tetragonal Na₃PS₄ in P4̄2₁c, #114 by PBE+D3 -> calculated E_gap 2.1 eV; vs measured: band gap 4.05 eV (powder, UV-vis diffuse reflectance)
Ba2SrSn3O9 in P-3m1 by GGA-PBE -> calculated E_gap 0.6 eV
Cs₂AgInCl₂F₄ in I4/mmm, #139 by GGA-PBEsol -> calculated E_gap 2.0 eV
GeSiO₄ in C222₁, #20, (110)-oriented surface, 10.0 Å thick film by r²SCAN -> calculated E_gap 4.4 eV
Au₅Ag, film with its surfaces parallel to the (100) planes, thickness ≈ 14 Å, indexed as {111} in the underlying cubic cell, Zn substituted for the outermost Au by GGA-PBE -> calculated E_gap 0.0 eV
PtS₂ in P3̄m1, #164 by optB88-vdW (remark: doubtful: it relaxed to a cell whose proportions differ from the given one's by over 8%) -> calculated E_gap 0.4 eV; vs measured: band gap 0.95 eV (layer-type structure)
HfZrO4 in I41/a by r²SCAN -> calculated E_gap 4.9 eV
YSc₃In₂P₂N₄ in C2/m, #12 by GGA-PBEsol -> calculated E_gap 0.0 eV
GaAlO₃ in Cm, #8 by LAK -> calculated E_gap 3.9 eV; vs measured: GaAlO3 (alloy, R-3c): band gap 6.45 eV (film, XPS energy-loss onset)
MoSe2 in P21/m, sheet, 2 layers by r²SCAN+D3(BJ) (remark: doubtful: the gap is so narrow that the bands may be crossed or inverted) -> calculated E_gap 0.0 eV; vs measured: MoSe2 (monolayer, P63/mmc): optical gap 1.57 eV (monolayer, 300 K, photoluminescence)
YSn₃ in Pm3̄m, #221, (111)-oriented surface, 8.0 Å thick film by GGA-PBE -> calculated E_gap 0.0 eV
In₃GaP₄ in Cm, #8 by r²SCAN -> calculated E_gap 0.9 eV; vs measured: In0.75Ga0.25P (P63mc): band gap 1.6 eV (nanostructure, 10 K, photoluminescence assigned to band-to-band emission)
GaAl₅As₅P in Cm, #8 by LDA -> calculated E_gap 0.0 eV
W₂MoCrN₄ in Cm, #8, (010)-oriented surface, 5.7 Å thick film by r²SCAN -> calculated E_gap 0.0 eV
tungstenite (WS₂) in P6₃/mmc, #194, freestanding sheet, 3L by rev-vdW-DF2 -> calculated E_gap 1.2 eV; vs measured: WS2 (single layer 1H, P63/mmc): band gap 2.4 eV (monolayer, film)
CdZnO₂ in Cm, #8, (010)-oriented surface, 6.8 Å thick film by r²SCAN -> calculated E_gap 1.2 eV